First-principles data

* Cu3Au-type Au3Li: GGA-PBEsol density 15.71 g/cm³, mean distance to the nearest neighbour 2.817 Å, lattice constant a 3.983 Å, mean distance from the Li site to its 12 nearest neighbours 2.817 Å [lab value: a = 3.973 Å (diffraction)]
* CSi2 [I4/mmm, No. 139]: GGA-PBEsol density 2.368 g/cm³, mean distance to the nearest neighbour 1.745 Å, lattice constant a 3.307 Å, lattice constant c 8.742 Å, mean distance from the C site to its 14 nearest neighbours 3.204 Å
* rock-salt scandium monosulfide: GGA-PBE density 3.593 g/cm³, mean distance to the nearest neighbour 2.611 Å, lattice constant a 5.222 Å, mean distance from the S site to its 6 nearest neighbours 2.611 Å [lab value: density 3.59 g/cm³ (pycnometry), a = 5.19 Å (NaCl type, 298 K)]
* In4NPSb2 [R3m]: GGA-PBEsol density 5.760 g/cm³, mean distance to the nearest neighbour 2.506 Å, lattice constant a 4.196 Å, lattice constant c 42.42 Å, mean distance from the In site to its first shell of neighbours 2.581 Å